First-principles data

ZrTiCl8 in P-1, no. 2, superlattice period 2 + 2; DFT (LDA); ΔE_f -1.95 eV per atom
W3Mo in P2/m, no. 10; PW91; average volume per atom 16.1 Å³ per atom
HfSe2, sheet, two layers, turned 180°, Se over a hollow; HSEsol; electron affinity 5.52 eV
GeSSe, 2D slab, 180°-twisted bilayer, S-on-Se stacking; DFT (LDA) (remark: doubtful); work function φ 5.68 eV
MoWSSe3 in P3m1, no. 156, superlattice period 2 + 2; HSE03; calculated E_g 1.04 eV
niobium disulfide, 2D slab, 180°-twisted bilayer with S in the hollow position; DFT (LDA); density of electronic states g(E) within roughly 0.2 eV on either side of the Fermi level 0.818 states/eV per atom
BiSbSe3, 2D slab, untwisted bilayer, Se over a subsurface Se site of the other layer; DFT (r2SCAN) (remark: doubtful); electron affinity 5.04 eV
Y2Ag2MgSn in P3m1, 2 + 2 superlattice; revTPSS; density of electronic states g(E) within roughly 0.4 eV on either side of the Fermi level 0.734 states/eV per atom
Ge2P2Te, 2D slab, 2L, parallel orientation, P eclipsing P; r²SCAN+D3(BJ); density of electronic states g(E) within roughly 0.2 eV on either side of the Fermi level 0.247 states/eV per atom
InAlGaN3 in Pmm2, no. 25, superlattice period 1 + 1; DFT (PBE) (remark: doubtful); relative permittivity ε_r (electronic contribution, averaged over directions) 6.447
Li2MgAg in Pmma, 2 + 2 superlattice; DFT (PBE); bulk modulus B 32 GPa
SnSiO4 in I-4, no. 82; DFT (PBE); ΔE_f -2.05 eV per atom
Pb4C2SnGe in P3m1, 2 + 2 superlattice; DFT (LDA); density of electronic states g(E) within roughly 0.4 eV on either side of the Fermi level 0.440 states/eV per atom
Al3PAs2 in Imm2, no. 44; DFT (r2SCAN); calculated E_g 1.78 eV
FeNiB2 in P21/c, no. 14, superlattice period 2 + 2; DFT (PBEsol) (remark: doubtful); density of electronic states g(E) within roughly 0.4 eV on either side of the Fermi level 0.478 states/eV per atom
FeCuNi2 in P2/m, no. 10; LAK; magnetic moment 1.11 Bohr magnetons per atom
MnFe3Ni3Co in Pmm2, no. 25, superlattice period 2 + 2; r²SCAN+rVV10; density of electronic states g(E) within roughly 0.4 eV on either side of the Fermi level 0.813 states/eV per atom; spin polarization near the Fermi level -61.01 %; largest on-site spin moment 3.324 μB
InGaTe2, 2D slab, 180°-twisted bilayer, Te-on-In stacking; DFT (LDA); interlayer binding energy E_b of the two sheets 0.163 J/m2
cobalt ditelluride, 2D slab, 180°-twisted bilayer, Te-on-Co stacking; rev-vdW-DF2; work function φ 5.06 eV
SnSiCS, 2D slab, two monolayers in the same orientation, tin above sulfur; DFT (LDA) (remark: doubtful: the gap is so narrow that the bands may be crossed or inverted); calculated E_g (direct) 0.370 eV
ZrNBr, sheet; DFT (LDA); VBM depth below vacuum 6.52 eV
Sn2Ge2SSe2Te in Pm, no. 6, superlattice period 4 + 4; DFT (LDA); ΔE_f -0.29 eV per atom
Zn2PBr, 2D slab, two monolayers in the same orientation, bromine above zinc; DFT (r2SCAN); VBM depth below vacuum 4.25 eV
indium monotelluride, 2D slab, 180°-twisted bilayer, Te-on-In stacking; optB86b-vdW (remark: doubtful: it includes the strain energy of another functional's geometry); interlayer binding energy E_b of the two sheets 0.280 J/m2
C15 YIr2 in Fd-3m; PET-OMat-S (machine-learned potential); ΔE_f -0.82 eV per atom; vs experiment: formation enthalpy -0.6156 eV/atom (powder, direct synthesis calorimetry at 1473 K)
tungsten aluminum boride MAB phase; r²SCAN+rVV10; density of electronic states g(E) within roughly 0.4 eV on either side of the Fermi level 0.191 states/eV per atom
Pt3Sb in I4/mmm, no. 139; DFT (PBE); average volume per atom 17.2 Å³ per atom
indium monosulfide, 2D slab, 2L, parallel orientation, S eclipsing S; PBE+D3(BJ); lattice parameter along the a axis 3.868 Å; mean distance to the closest neighbouring atom 2.534 Å; out-of-plane distance between the outermost atoms 13.99 Å; centre-to-centre interlayer spacing 8.800 Å
CoCuIn in P3m1, no. 156; SevenNet-0 (machine-learned potential); ΔE_f 0.31 eV per atom
B2S2Te, 2D slab, 180°-twisted bilayer, S-on-B stacking; PBE+D3(BJ); density of electronic states g(E) within roughly 0.2 eV on either side of the Fermi level 0.298 states/eV per atom; interlayer binding energy E_b of the two sheets 0.412 J/m2
Hf2S2TeSe in P3m1, 1 + 1 superlattice; rev-vdW-DF2 (remark: doubtful); density of electronic states g(E) within roughly 0.4 eV on either side of the Fermi level 0.158 states/eV per atom
Cu2MnSnSe2S2 in Fmm2, no. 42, superlattice period 1 + 1; rSCAN; density of electronic states g(E) within roughly 0.4 eV on either side of the Fermi level 0.113 states/eV per atom; spin polarization near the Fermi level 9.53 %; largest on-site spin moment 4.301 μB